Simulation summary

1. HfO6PbSnTi (space group F-43m, No. 216), pressure: 9 GPa: DFT-PBE V/N 12.6 Å³/atom
2. InBi (space group P4/nmm): DFT-PBEsol V/N 29.1 Å³/atom; vs expt.: volume = 29.88 Å³/atom (diffraction)
3. Ti2NbAlC2 (space group P3m1): SevenNet-0 (machine-learned potential) compression modulus 167 GPa
4. CuN2RbTi (space group P-4m2, No. 115), (110) in-plane biaxial strain of -0.8%: DFT-PBEsol theoretical direct band gap 1.240 eV
5. Cs2F6MoNa (space group Fm-3m, No. 225), (111) in-plane biaxial strain of -1.2%: DFT-PBEsol highest spin moment of any atom 2.505 μB
6. CoNiSn (space group P3m1, No. 156): PET-OMat-S (machine-learned potential) (remark: without LO-TO splitting) top zone-centre optical mode 250 1/cm
7. BiInO3 (space group R-3, No. 148): DFT-PBEsol lattice parameter a 5.809 Å, volumetric mass density 8.585 g/cm³, mean nearest-neighbor separation 2.196 Å
8. L21 Co2GeZn: DFT-PBEsol (remark: doubtful) V/N 11.3 Å³/atom
9. Sr2TiSnO6 (space group Fm-3m): MACE-MPA-0 (machine-learned potential) Voigt–Reuss–Hill shear modulus 92.33 GPa, Young's modulus (Voigt–Reuss–Hill average) 230.7 GPa, elastic tensor component C11 285.9 GPa, elastic tensor component C12 87.18 GPa, elastic tensor component C44 87.91 GPa, Poisson's ratio (Voigt–Reuss–Hill average) 0.249
10. S2SeSn2Te (space group P3m1, No. 156): DFT (LDA) near-Fermi-level density of states (DOS, window half-width ≈ 0.2 eV) 0.244 states/eV per atom
11. EuRh2Si (space group P63/mmc, No. 194): PBE+U magnetic moment 1.75 μB/atom
12. TaNbP2 (space group P-6m2): DFT-PBEsol lowest optical-branch frequency at the BZ center (negative for an imaginary mode) 134.1 1/cm
13. Hf2N4TiZr (space group P2/m, No. 10), (001) in-plane biaxial strain of -2%: DFT-PBEsol near-Fermi-level density of states (DOS, window half-width ≈ 0.2 eV) 0.355 states/eV per atom, E_strained − E_unstrained 13.82 meV per atom, ⟨σ∥⟩ (tension positive) -9.944 GPa
14. AlGa2P3 (space group P3m1, No. 156): DFT (LDA) elastic tensor component C33 178.6 GPa, elastic tensor component C44 44.93 GPa
15. Cu6SeS5 (space group P3m1), at 3 GPa: PET-OMat-S (machine-learned potential) V/N 16.9 Å³/atom
16. trigonal Te: r2SCAN+D3(BJ)-ATM V/N 34.7 Å³/atom; vs expt.: volume = 33.77 Å³/atom (diffraction)